[TPSS] monoclinic InAu₇O₄ (#12), (100) plane strained biaxially by +2% (remark: doubtful): hole effective mass mh* harmonically averaged over directions = 1.293 m0
[PBE+D3(BJ)] tetragonal CuHgCl₄ (#115) (remark: doubtful): cell parameter a = 4.057 angstrom, lattice constant c = 9.297 angstrom
[PBE] Rb4HCl3 (P4/mmm), -1% biaxial strain in the (100) plane: strain energy = 1.048 meV/atom, mean in-plane stress (negative in compression) = -0.270 GPa
[PET-OMat-S (machine-learned potential)] orthorhombic Sr₂PtO₂S₂ (#44): V/N = 19 Å3/atom
[HSE06@PBE] orthorhombic Ca₂GeO₄ (calcium orthogermanate) (#55): calculated band gap = 4.5 eV
[PBEsol] hexagonal LiMn₆In₃Sb₃ (#187): calculated band gap = 0.0 eV
[rSCAN] cubic perovskite cesium cadmium bromide (#221): calculated direct band gap = 1.738 eV [experimental value: CsCdBr3 (P63/mmc): optical gap 4.1 eV (experimental value quoted from earlier work)]
[PBE+D4] In2CTe (R3m), +2% biaxial strain in the (0001) plane: V/N = 26 Å3/atom
[LDA] rhombohedral Ru₂CoNi₂Si₁₀ (#160) (remark: doubtful: it includes the strain energy of another functional's geometry): formation energy per atom = -0.4 eV per atom
[PBEsol] TiCrN2 (P-3m1), -0.5% biaxial strain in the (0001) plane: relative change in the (0001) interplanar spacing = 0.375 %
[PBEsol] Al4P3As (R3m): formation energy per atom = -0.5 eV per atom
[HSE06@PBE] AlN (aluminum nitride): calculated band gap = 5.4 eV [experimental value: band gap 5.9 eV (hexagonal, 293 K)]
[mBJ] monoclinic TiSe₂O₆ (#14), (001) plane strained biaxially by +1.6%: calculated band gap = 3.4 eV
[PET-OMat-S (machine-learned potential)] alpha-CsPbI3 (Pm-3m): V/N = 52 Å3/atom [experimental value: CsPbI3 (Pnma): volume 44.39 Å³/atom (293 K, diffraction)]
[MACE-MPA-0 (machine-learned potential)] In5AlP6 (Cm): Debye temperature (elastic) = 306.6 K
[PET-OMat-S (machine-learned potential)] K5CuSb2 (R-3m), +1.2% biaxial strain in the (0001) plane: V/N = 38 Å3/atom
[PET-OMat-S (machine-learned potential)] NbWMo (P3m1), -3% biaxial strain in the (0001) plane: strain energy = 29.24 meV/atom, mean in-plane stress (negative in compression) = -9.794 GPa
[PET-MAD-S 1.6 (machine-learned potential)] rhombohedral WTiC (#160): V/N = 12 Å3/atom
[PBE] monoclinic La₂ScLuO₆ (#6): V/N = 17 Å3/atom
[PBEsol] α-quartz SiO2 (P3221), -1.5% uniaxial strain along [1-100]: V/N = 13 Å3/atom [experimental value: unstrained SiO2 (P3221): volume 13.03 Å³/atom (diffraction)]
[PBEsol] orthorhombic MgCoO₂ (#31) (remark: not the ground state): V/N = 12 Å3/atom
[MACE-MPA-0 (machine-learned potential)] BaSnS3 (P63/mmc) (remark: without LO-TO splitting): top zone-centre optical mode = 321 cm⁻¹
[PBEsol] spinel CuCr₂Se₄, +1.6% strain applied along the [001] axis: electronic DOS in a window of about ±0.4 eV centered on the Fermi energy = 0.348 states/eV per atom, spin polarization ratio near the Fermi energy = 66.94 %, maximum atom-resolved spin moment = 2.765 Bohr magnetons, strain energy = 1.227 meV/atom, uniaxial normal stress (compression negative) = 1.320 GPa [experimental value: unstrained CuCr2Se4 (Fd-3m): ordered moment 2.81 μB (for Cr, neutron diffraction)]
[PBE+D3(BJ)] orthorhombic Cs₂HgS₂ (#55): calculated direct band gap = 2.373 eV